formula, symmetry, system, functional, calculated bandgap energy [eV], measured
ordered AlP0.5Sb0.5, R3m, (0001) plane strained biaxially by +0.8%, HSE, 1.1, -
Ge2HfN8Si3, C2, "-3% biaxial strain parallel to (001), zero out-of-plane strain", GGA-PBEsol, 1.9, -
AlLa2O6Sc, P4/mmm, under 7.5 GPa pressure, HSE03, 4.1, -
anatase-type O2Zr, I41/amd, -, GW (G₀W₀@PBE), 5.6, O2Zr (phase not stated): band gap 5.8 eV (gate oxide)
CdZnSe2, P3m1, -, PBE+D3, 0.8, "CdZnSe2 (alloy, F-43m): band gap 2.1 eV (experimental value quoted from Adachi's 2009 compilation)"
c-S2Ti, -, -, HSE, 0.2, "S2Ti (P-3m1): band gap 0.2 eV (approximate, degenerate semiconductor)"
PtSe8Sn3, P-3m1, (0001) plane strained biaxially by -1%, rev-vdW-DF2, 0.0, -
HfVSe4, P2/m, "+1.5% biaxial strain in the (100) plane, other dimensions held", GGA-PBEsol, 0.0, -
N2NbV, P-6, "+3% biaxial strain parallel to (0001), zero out-of-plane strain", revPBE, 0.0, -
BrFN2Ti2, -, "two-dimensional structure, +1% equibiaxial in-plane strain", GLLB-SC, 1.6, -
Ge2NbSi2Ti, C2, "+1.6% biaxial strain parallel to (100), zero out-of-plane strain", GGA-PBE, 0.0, -
MoSSe, P63mc, (0001) plane strained biaxially by +1.6%, PBE0, 1.9, "MoSSe (Janus 1H monolayer, P3m1): optical gap 1.75 eV (monolayer, 77 K, photoluminescence)"